DFT results

DFT-LDA predicts that CaCl2 (space group Fm-3m) has a me* of 0.73 m_e.

DFT-LDA predicts that AuCu3-type YIn3 (space group Pm-3m) (at 8 GPa) (remark: doubtful) has an average electron speed at the Fermi level of 6.781 10⁵ m/s.

PET-OMAD-S (machine-learned potential) gives Y₂ScInN₄ (space group #166) an elastic stiffness coefficient c44 of 88.37 GPa, a VRH Poisson's ratio of 0.248, a vL (polycrystal) of 6.953 km/s, a transverse elastic wave velocity in the polycrystal of 4.023 km/s and an elastic-constant Debye temperature TD of 564.9 K.

GGA-PBEsol gives ordered CdTe₀.₂₅Se₀.₇₅ (space group #8) an average distance from Se to its 4 nearest neighbors of 2.653 Å and an average distance from Te to its 4 nearest neighbors of 2.772 Å.

PET-OMAD-S+D3(BJ) (machine-learned potential) gives 2H-GeC ((0001) biaxial strain, ε = +1%) a strain energy of 3.550 meV/atom and an average in-plane stress (tensile positive) of 4.760 GPa.

PET-OMAD-S (machine-learned potential) predicts that ScYAlN₃ (space group #156) has an elastic stiffness coefficient c44 of 115.7 GPa, a VRH Poisson's ratio of 0.251, a vL (polycrystal) of 8.394 km/s, a transverse elastic wave velocity in the polycrystal of 4.843 km/s and an elastic-constant Debye temperature TD of 715.3 K.

r²SCAN predicts that Li2CN2 (space group I4/mmm) has a volume of 11.6 Å³ per atom. Experiment gives it a volume of 11.78 Å³/atom (diffraction).

GGA-PBEsol gives YAg₂Sn (space group #225) a D(E) averaged from about 0.2 eV below to about 0.2 eV above EF of 0.331 states/eV per atom, an average electron speed at the Fermi level of 8.290 10⁵ m/s, a G_VRH of 18.70 GPa, an isotropic Young's modulus in the Voigt–Reuss–Hill (VRH) scheme of 52.32 GPa, an elastic stiffness coefficient c11 of 92.96 GPa and an elastic stiffness coefficient c12 of 83.19 GPa.

GW (G₀W₀@PBE) gives rock-salt MgS (space group #225) (+1.5% shear deformation between [110] and [001]) a theoretical min. direct gap of 5.152 eV.

GGA-PBEsol predicts that ordered Ga₀.₅Al₀.₅P (space group #156) has a transverse elastic wave velocity in the polycrystal of 3.838 km/s and an elastic-constant Debye temperature TD of 466.3 K.

PET-OMat-S (machine-learned potential) gives Hf₂TiCN₂ (space group #156) a volume of 11.3 Å³ per atom.

GGA-PBEsol predicts that ordered In₀.₅Al₀.₅N (space group #160) ((0001) biaxial strain, ε = -3%) has a me* of 0.14 m_e.

GGA-PBEsol predicts that Cu has a volume of 11.4 Å³ per atom. Measurements on it find a volume of 11.81 Å³/atom (diffraction).

GGA-PBE gives HfSiC₂ (space group #115) ((001) biaxial strain, ε = +1%) a strain energy of 1.837 meV/atom and an average in-plane stress (tensile positive) of 2.509 GPa.

GGA-PBE predicts that B3N2As (space group I-4m2) has a harmonic mean of the directional hole effective masses of 0.405 m_e.

GW (G₀W₀@PBE) predicts that rock-salt SrO (external pressure of 9 GPa) has a theoretical min. direct gap of 4.886 eV. Experimentally, SrO (Fm-3m) has a smallest direct gap of 5.79 eV (at X, at an unstated temperature, by optical measurements, on a single crystal).

PET-OMAD-S (machine-learned potential) predicts that rock-salt SrS (+3.6% [111] uniaxial strain) has a volume of 27.0 Å³ per atom. As measured, unstrained SrS (Fm-3m) has a volume of 27.26 Å³/atom (diffraction).

GGA-PBEsol predicts that L11 PtCu (space group R-3m) (at 20 GPa) has an electrical resistivity at 300 K of 2.5 micro-ohm cm.

GLLB-SC predicts that BN (space group #216) ((111) biaxial strain, ε = -2%) has a me* of 0.39 m_e.

r²SCAN predicts that LuH₂ (space group #225) (same cell size and shape as LaH₂) has an elastic-constant Debye temperature TD of 250.7 K.

DFT-LDA gives YScN2 (space group P-4m2) a heat of formation of -1.89 eV/atom.

r²SCAN gives Ti₂Cd (space group #139) ((001) biaxial strain, ε = +0.8%) a ρ × λ parallel to the c axis of 31.52 10⁻¹⁶ Ω m², a strain energy of 1.273 meV/atom and an average in-plane stress (tensile positive) of 1.430 GPa.

GGA-PBEsol gives AgAl (space group #59) an electrical resistivity at 300 K of 6.4 micro-ohm cm.

r²SCAN predicts that Zr₂TaC₃ (space group #139) (remark: doubtful: it includes the strain energy of another functional's geometry) has a heat of formation of -0.97 eV/atom.

GGA-PBEsol gives InGaP2 (space group P3m1) (on the lattice of InAlP2) a theoretical band-gap energy of 0.58 eV. Experiment gives unstrained Ga0.5In0.5P (alloy, F-43m) a band gap of 1.98 eV.

GW (G₀W₀@PBE) gives cubic CdF₂ (same cell size and shape as HgF₂) a theoretical min. direct gap of 5.768 eV. Measurements on unstrained CdF2 (Fm-3m) find a smallest direct gap of 8.4 eV.

GGA-PBEsol predicts that Al₃PSb₂ (space group #119) has a length of lattice vector a of 4.186 Å, a c-axis length of 17.75 Å, a ρ of 3.794 g/cm^3 and a mean nearest-neighbour distance of 2.535 Å.

DFT-LDA gives ordered AlAs₀.₅Sb₀.₅ (space group #115) (uniaxial strain ∥ [001]: +2.4%, transverse dimensions constant) a strain energy of 4.326 meV/atom and a uniaxial stress (+ tensile, − compressive) of 2.276 GPa.

GGA-PBEsol predicts that Ti2YN (space group P63/mmc) has a softest optical mode frequency at q = 0 (negative if unstable) of -47.50 1/cm.

rigid-ion Morse (force field) predicts that MgO ((001) biaxial strain, ε = -2.4%) has a volume of 9.2 Å³ per atom. Measurements on unstrained MgO (Fm-3m) find a volume of 9.35 Å³/atom (300 K, diffraction).

PET-OMAD-S (machine-learned potential) predicts that ordered Sc₀.₇₅Al₀.₂₅N (space group #221) has a volume of 10.6 Å³ per atom.

PET-OMat-S (machine-learned potential) gives Cu2O (space group Pn-3m) (+0.5% uniaxial strain along [001]) a softest optical mode frequency at q = 0 (negative if unstable) of 41.77 1/cm.